ScZnRhO₄ in Imma, #74 (under biaxial strain of +1.5% in the (100) plane) was studied in r2SCAN+D3(BJ), where its volume per atom equals 11.4 A^3/atom.
Within HSE06+D3(BJ), SbSI in C2/m is found to have a volume per atom of 28.0 A^3/atom. In experiments on SbSI (Pnma), the volume is 29.73 Å³/atom (diffraction).